Simulation summary

Ca2ScN3 [#71]; MACE-MPA-0 (machine-learned potential); bulk modulus B 105 GPa
rhombohedral aluminum carbide [#166], -1% (10-10) biaxial strain; r2SCAN; average volume per atom 11.3 Å³ per atom [experiment: unstrained Al4C3 (R-3m): volume 11.42 Å³/atom (diffraction)]